Formula	Symmetry	System	Method	Hole effective mass mh* harmonically averaged over directions [mₑ]	expt.
YAgSSe	P21	at 2 GPa	DFT (r2SCAN)	0.540	-
tungsten diselenide	No. 187	under 2 GPa pressure	DFT (r2SCAN)	1.041	WSe2 (2H (Bernal-stacked) bilayer, P63/mmc): hole mass = 0.38 m_e (few layers, 2 layers, scanning SET compressibility)